Simulation summary

## BaMoO2F (P4/mmm)
r2SCAN+U results
bulk modulus: 135 GPa

## LiZrIrSn (F-43m)
r2SCAN+rVV10 results
bulk modulus: 154 GPa

## marcasite-type FeSe2 (Pnnm)
r2SCAN meta-GGA results
bulk modulus: 125 GPa
experiment: bulk modulus 121.6 GPa (marcasite type (ferroselite), single crystal, 298 K, second-order Birch-Murnaghan fit to 46 GPa, X-ray diffraction under pressure)

## LiSbS2 (R-3m)
r2SCAN meta-GGA results
bulk modulus: 49 GPa

## BiAuTe2 (R3m)
DFT (PBEsol) results
bulk modulus: 48 GPa

## rhodium vanadate (RhVO4) (C2/m)
r2SCAN+U results
bulk modulus: 179 GPa

## Zr4MoTc7 (P-3m1)
DFT (PBEsol) results
bulk modulus: 229 GPa

## Ca4MgRu (F-43m)
r2SCAN meta-GGA results
bulk modulus: 31 GPa

## TeS2O8 (C2/c)
r2SCAN+rVV10 results
bulk modulus: 21 GPa

## La4Sc3AlO12 (P-1)
r2SCAN meta-GGA results
bulk modulus: 170 GPa

## Mg2VN2F (P63/mmc)
r2SCAN meta-GGA results
bulk modulus: 135 GPa

## V2ReTc (Fm-3m)
r2SCAN meta-GGA results
bulk modulus: 287 GPa

## YAg3S3 (R-3)
r2SCAN meta-GGA results
bulk modulus: 72 GPa

## KNaLiAs (Pmn2_1)
r2SCAN meta-GGA results
bulk modulus: 18 GPa

## Li3Cd (Pm-3m)
r2SCAN meta-GGA results
bulk modulus: 22 GPa

## V4Mo2Si5 (Ibam)
r2SCAN meta-GGA results
bulk modulus: 219 GPa

## ScZrSe2 (P-6m2)
DFT (PBEsol) results
bulk modulus: 108 GPa

## LiW2O6 (P4_2/mnm)
r2SCAN meta-GGA results
bulk modulus: 130 GPa

## bismuth oxide (Bi2O3) (C2/c)
r2SCAN+rVV10 results
bulk modulus: 33 GPa
experiment: Bi2O3 (alpha, monoclinic, P21/c): bulk modulus 85.4 GPa (powder, 300 K, high-pressure synchrotron XRD)

## Sn5PoTe4 (I4/m)
r2SCAN+rVV10 results
bulk modulus: 46 GPa

## LiY4N4 (I4/mmm)
r2SCAN meta-GGA results
bulk modulus: 115 GPa

## TaCuSi (P4/nmm)
r2SCAN meta-GGA results
bulk modulus: 208 GPa

## tetrafluorophosphorane (PHF4) (P2_1/c)
r2SCAN+rVV10 results
bulk modulus: 13 GPa

## pyrite copper ditelluride
DFT-LDA results
bulk modulus: 75 GPa